{"compound": "As1 B1 Ga1 N1", "space_group": "P-6m2", "method": "PBE+D3(BJ)", "remark": "doubtful", "stiffness matrix element C44 [GPa]": 7.22, "VRH Poisson's ratio": 0.253}
{"compound": "Hg1 Pd3", "space_group": "Pm-3m", "method": "DFT (PBEsol)", "bulk modulus K [GPa]": 175}
{"compound": "Pb4 S1 Se3", "space_group": "Pmm2", "system": "Pm starting geometry", "method": "DFT-LDA", "remark": "doubtful: it includes the strain energy of another functional's geometry", "E_f [eV atom⁻¹]": -0.52}
{"compound": "Li1 N1 Ru1", "space_group": "P63mc", "system": "biaxially strained by +0.8% in the (0001) plane", "method": "SevenNet-0 (machine-learned potential)", "min. optical phonon freq. at Γ (imag. as negative) [1/cm]": 28.62}
{"compound": "Zn2SSe", "space_group": "P-4m2", "method": "PBE+U", "calculated E_gap [eV]": 1.74}
{"compound": "Mg1 O1", "space_group": "Fm-3m", "system": "under 10 GPa", "method": "DFT (PBE)", "remark": "without LO-TO splitting", "maximum zone-center phonon frequency (no LO-TO splitting) [1/cm]": 428, "experiment": "Mg1 O1 (rocksalt, Fm-3m) at ambient pressure: highest zone-centre phonon 396.5 cm⁻¹ (single crystal, 295 K, infrared reflectance)"}
{"compound": "Al2 Pt1 Rh1", "space_group": "P4/mmm", "system": "biaxially strained by -1.5% in the (001) plane", "method": "DFT (PBE)", "DOS within ~0.2 eV of E_F [states/eV per atom]": 0.493, "mean Fermi velocity ⟨v_F⟩ [10⁵ m/s]": 4.914}
{"compound": "C2 Si1 Zr1", "space_group": "P63mc", "method": "HSE06@PBE", "calculated E_gap [eV]": 1.61}
{"compound": "GeZrSi2O8", "space_group": "I-4", "method": "DFT (PBE)", "remark": "doubtful", "reciprocal of the direction-averaged inverse hole effective mass [m_e]": 1.364}
{"compound": "Ag2 Mg3 Te4", "space_group": "P-43m", "method": "DFT (PBEsol)", "cell length a [Å]": 6.479, "density [g/cm^3]": 4.879, "average nearest-neighbor distance [Å]": 2.792}
{"compound": "Be1 Cd1 Se1 Te1", "space_group": "P3m1", "method": "DFT (PBEsol)", "V/N [Å3/atom]": 25.0}
{"compound": "Cu2 Fe1 Ge1 S4", "space_group": "Fmm2", "method": "mBJ", "calculated E_gap [eV]": 0.70}
{"compound": "cubic perovskite PbHfO3", "method": "vdW-DF", "bulk modulus K [GPa]": 154, "experiment": "PbHfO3 (orthorhombic perovskite, Pbam): bulk modulus 142 GPa"}
{"compound": "Mo1 Se3 Te1 W1", "space_group": "P1", "system": "uniaxially strained by +2% along [001], zero transverse strain", "method": "rVV10", "remark": "doubtful: it relaxed to a cell whose proportions differ from the given one's by over 8%", "calculated E_gap [eV]": 0.71}
{"compound": "ThZn2", "space_group": "P6/mmm", "method": "rev-vdW-DF2", "remark": "doubtful", "mean Fermi velocity ⟨v_F⟩ [10⁵ m/s]": 3.264}
{"compound": "Co1 P1 W1", "space_group": "Pnma", "system": "+1.5% shear deformation between [100] and [010]", "method": "SevenNet-l3i5 (machine-learned potential)", "ΔE vs. the undeformed cell [meV per atom]": 0.327, "shear stress τ [GPa]": 0.582}